{"formula": "monoclinic SnGeSiSe₆", "sg": "P2, monoclinic", "case": "(100) in-plane biaxial strain of +1.6%", "xc": "PBEsol+D3(BJ)", "theoretical band gap Eg [eV]": 0.16}
{"formula": "Bi2Te2Se", "case": "sheet", "xc": "DFT-PBEsol", "a [Å]": 4.263, "mean nearest-neighbour distance [Å]": 3.037, "thickness d from the bottommost to the topmost atom [Å]": 7.207, "shortest Te–neighbor distance in the first coordination shell [Å]": 3.028, "distance from Te to its farthest first-shell neighbor [Å]": 3.028}
{"formula": "violarite (Ni₂FeS₄)", "sg": "Fd-3m, cubic", "xc": "DFT-PBE", "electronic density of states near the Fermi level (within about 0.4 eV) [states/eV per atom]": 0.546}
{"formula": "Sr2PbRuO6", "sg": "I4/m", "xc": "DFT-PBE", "electronic density of states near the Fermi level (within about 0.2 eV) [states/eV per atom]": 0.183, "spin polarization around the Fermi energy [%]": -10.74, "highest spin moment of any atom [μ_B]": 1.738}
{"formula": "SC16 GaAs", "sg": "Pa-3, cubic", "xc": "DFT-r2SCAN", "K0 [GPa]": 70, "experimental value": "GaAs (phase not stated): bulk modulus = 78.4 GPa (single crystal, 77.4 K, from single-crystal elastic constants)"}
{"formula": "trigonal GaLiS₂", "sg": "P3m1, trigonal", "xc": "DFT-PBEsol", "K0 [GPa]": 43}
{"formula": "monoclinic TaSi₅C₃Ge₃", "sg": "Cm, monoclinic", "xc": "DFT-r2SCAN", "mass per unit volume [g/cm3]": 5.270, "mean nearest-neighbour distance [Å]": 2.024, "a [Å]": 19.11, "b [Å]": 3.154, "unit cell dimension c [Å]": 6.016, "interaxial angle β in the conventional cell [deg]": 90.50}
{"formula": "trigonal Ni₂CoFe", "sg": "P-3m1, trigonal", "xc": "EAM (force field)", "lowest zone-centre optic mode frequency (negative when imaginary) [1/cm]": 91.41}
{"formula": "tetragonal AlCuTi", "sg": "I4mm, tetragonal", "case": "at the lattice parameters of NiCuAl", "xc": "PET-OMat-S (machine-learned potential)", "elastic constant C44 [GPa]": 106.2, "ν_VRH": 0.376}
{"formula": "orthorhombic Zr₂PbBaO₆", "sg": "Pmm2, orthorhombic", "xc": "SevenNet-0 (machine-learned potential)", "formation energy [eV/atom]": -2.86}
{"formula": "trigonal ZnBaO₂", "sg": "P3₁21, trigonal", "case": "(0001) in-plane biaxial strain of +1.5%", "xc": "HSE06@PBE", "theoretical band gap Eg [eV]": 3.83}
{"formula": "tetragonal MgSnO₂", "sg": "P4mm, tetragonal", "xc": "r²SCAN+D3(BJ)", "theoretical minimum direct band gap [eV]": 2.493}
{"formula": "tetragonal TaSbS₅", "sg": "I4mm, tetragonal", "xc": "DFT-r2SCAN", "remark": "doubtful: it includes the strain energy of another functional's geometry", "formation energy [eV/atom]": -0.22}
{"formula": "tetragonal ordered ReW₀.₅Mo₀.₅O₆", "sg": "P4mm, tetragonal", "xc": "PBE+U", "electronic density of states near the Fermi level (within about 0.4 eV) [states/eV per atom]": 0.161}
{"formula": "trigonal PtS₂", "sg": "P-3m1, trigonal", "case": "(0001) in-plane biaxial strain of +0.8%", "xc": "GFN1-xTB (tight binding)", "volume [Å³/atom]": 16.2, "experimental value": "unstrained PtS2 (P-3m1): volume = 18.26 Å³/atom (diffraction)"}
{"formula": "Zr2VWSe8", "case": "sheet, +3.6% biaxial strain in its plane", "xc": "DFT-PBEsol", "remark": "not the ground state; doubtful", "magnetization M [μB/atom]": 0.15}
{"formula": "InBN2", "sg": "P3m1", "xc": "PBE0", "theoretical minimum direct band gap [eV]": 2.575}
{"formula": "trigonal In₅YN₆", "sg": "P-3m1, trigonal", "xc": "rSCAN", "remark": "doubtful: it includes the strain energy of another functional's geometry", "formation energy [eV/atom]": -0.25}
{"formula": "trigonal ordered W₀.₅Mo₀.₅N", "sg": "P3m1, trigonal", "xc": "DFT-PBEsol", "electronic density of states near the Fermi level (within about 0.2 eV) [states/eV per atom]": 0.677}
{"formula": "cubic AlRu₂O₄", "sg": "Fd-3m, cubic", "xc": "DFT-PBEsol", "remark": "doubtful", "electronic density of states near the Fermi level (within about 0.4 eV) [states/eV per atom]": 0.538, "spin polarization around the Fermi energy [%]": -30.74}
{"formula": "orthorhombic PbGeO₂", "sg": "Cmc2₁, orthorhombic", "xc": "DFT-PBE", "remark": "doubtful", "reciprocal of the direction-averaged inverse hole effective mass [m_e]": 2.101}
{"formula": "hexagonal ordered W₀.₂₅Mo₀.₇₅S₂", "sg": "P-6m2, hexagonal", "case": "(0001) in-plane biaxial strain of +0.5%", "xc": "GFN1-xTB (tight binding)", "remark": "doubtful: it relaxed to a cell whose proportions differ from the given one's by over 8%", "reciprocal of the direction-averaged inverse hole effective mass [m_e]": 0.847, "strain-induced change in total energy [meV atom⁻¹]": 0.539, "average in-plane stress (tensile positive) [GPa]": 0.975}
{"formula": "orthorhombic Sn", "sg": "Imma, orthorhombic", "xc": "DFT-PBEsol", "a [Å]": 5.663, "b [Å]": 5.949, "unit cell dimension c [Å]": 3.169, "mass per unit volume [g/cm3]": 7.386, "mean nearest-neighbour distance [Å]": 3.011, "shortest Sn–neighbor distance in the first coordination shell [Å]": 3.011, "experimental value": "Sn (β (white), I41/amd): density = 7.31 g/cm³ (293 K)"}
{"formula": "hexagonal VHfN₂", "sg": "P-6m2, hexagonal", "case": "(0001)-plane biaxial strain: +2.4%, cell clamped out of plane", "xc": "DFT (LDA)", "electronic density of states near the Fermi level (within about 0.2 eV) [states/eV per atom]": 0.521, "average electron speed at the Fermi level [10⁵ m/s]": 3.138, "strain-induced change in total energy [meV atom⁻¹]": 23.91, "average in-plane stress (tensile positive) [GPa]": 15.56}